Computed values

Ga3AlP2Sb2 (space group P3m1), +2% uniaxial strain along [11-20], other dimensions held
functional: PBEsol
remark: without LO-TO splitting
top zone-centre optical mode: 410 cm-1

Ti2VSn (space group P4/mmm)
functional: PET-OMat-S (machine-learned potential)
remark: without LO-TO splitting
top zone-centre optical mode: 262 cm-1

Zn2GeO4 (space group I-42m)
functional: PET-OMat-S (machine-learned potential)
remark: without LO-TO splitting
top zone-centre optical mode: 702 cm-1
measured: Zn2GeO4 (R-3): highest zone-centre phonon 802 cm⁻¹ (micro-Raman)

CsKCd2SPo2 (space group Cm), +2.4% biaxial strain in the (001) plane
functional: HSE06
remark: without LO-TO splitting
top zone-centre optical mode: 293 cm-1

In8P7As (space group R3m)
functional: PBEsol
remark: without LO-TO splitting
top zone-centre optical mode: 329 cm-1

Sc6AlGaN2 (space group Fm-3m)
functional: r²SCAN
remark: without LO-TO splitting
top zone-centre optical mode: 519 cm-1

Mo3WN4 (space group P-6m2)
functional: PBEsol
remark: without LO-TO splitting
top zone-centre optical mode: 597 cm-1

Cu2Ga3 (space group P-3m1), on the lattice of Cu2Al3
functional: PET-OMAD-S (machine-learned potential)
remark: without LO-TO splitting
top zone-centre optical mode: 232 cm-1

RbK2LaCl6 (space group R3)
functional: r²SCAN
remark: without LO-TO splitting
top zone-centre optical mode: 243 cm-1

InGa5As3Sb3 (space group P3m1)
functional: r²SCAN
remark: without LO-TO splitting
top zone-centre optical mode: 254 cm-1

KSnH (space group Ama2), -2% biaxial strain in the (001) plane
functional: PET-OMAD-S (machine-learned potential)
remark: without LO-TO splitting
top zone-centre optical mode: 1452 cm-1

VCu3 (space group Pm-3m)
functional: rVV10
remark: without LO-TO splitting
top zone-centre optical mode: 247 cm-1

Ti2HfRh3 (space group P4/mmm)
functional: PBEsol
remark: without LO-TO splitting
top zone-centre optical mode: 268 cm-1

Hf2ZrNbN4 (space group P-6m2)
functional: PBEsol
remark: without LO-TO splitting
top zone-centre optical mode: 656 cm-1

Hg3ZnSe2Te2 (space group Amm2)
functional: PET-OMAD-S (machine-learned potential)
remark: without LO-TO splitting
top zone-centre optical mode: 171 cm-1

foordite SnNb2O6
functional: PBEsol
remark: without LO-TO splitting
top zone-centre optical mode: 879 cm-1

CsRbTl2Hg2S4 (space group P2)
functional: r²SCAN+D4
remark: without LO-TO splitting
top zone-centre optical mode: 354 cm-1

YInSbAsO8 (space group I-4m2)
functional: MACE-MPA-0 (machine-learned potential)
remark: without LO-TO splitting
top zone-centre optical mode: 849 cm-1

Si5C (space group P3m1), at 6 GPa
functional: HSE06
remark: without LO-TO splitting
top zone-centre optical mode: 783 cm-1

Ba3MoO6 (space group C2/m), +0.75% biaxial strain in the (001) plane
functional: r²SCAN
remark: without LO-TO splitting
top zone-centre optical mode: 757 cm-1

CsRb3H4Se4 (space group P1), -1% uniaxial strain along [100]
functional: r²SCAN
remark: without LO-TO splitting
top zone-centre optical mode: 2365 cm-1

Mg2CdHgSe4 (space group Pm)
functional: HSE06
remark: without LO-TO splitting
top zone-centre optical mode: 296 cm-1

Cd3Zn3S2Te4 (space group P3m1), +2.25% shear strain between [1-100] and [0001]
functional: HSE06
remark: without LO-TO splitting
top zone-centre optical mode: 313 cm-1

MoRu5 (space group P-62m)
functional: r²SCAN
remark: without LO-TO splitting
top zone-centre optical mode: 239 cm-1

L12 Cu3Ag
functional: PET-MAD-S 1.6 (machine-learned potential)
remark: without LO-TO splitting
top zone-centre optical mode: 218 cm-1

B4P2AsSb (space group P3m1)
functional: r²SCAN
remark: without LO-TO splitting
top zone-centre optical mode: 765 cm-1

Cd3Sn3S2Se4 (space group P-3m1), on the lattice of Pb3Sn3S2Se4
functional: PET-OMAD-S (machine-learned potential)
remark: without LO-TO splitting
top zone-centre optical mode: 181 cm-1

Sr2IrGaN (space group P4/mmm)
functional: SevenNet-l3i5 (machine-learned potential)
remark: without LO-TO splitting
top zone-centre optical mode: 639 cm-1

ZnHgC4N4Se3S (space group P1)
functional: PBEsol
remark: without LO-TO splitting
top zone-centre optical mode: 2168 cm-1

CuAlS2 (space group P63/mmc), +2.4% uniaxial strain along [11-20], other dimensions held
functional: PBEsol
remark: without LO-TO splitting
top zone-centre optical mode: 486 cm-1
measured: unstrained CuAlS2 (I-42d): highest zone-centre phonon 446 cm⁻¹ (single crystal, 300 K, Raman scattering)

Sn6Si3Ge (space group R3m)
functional: r²SCAN
remark: without LO-TO splitting
top zone-centre optical mode: 362 cm-1

CdHg2ZnS4 (space group Cm), -0.5% uniaxial strain along [100]
functional: HSE06
remark: without LO-TO splitting
top zone-centre optical mode: 312 cm-1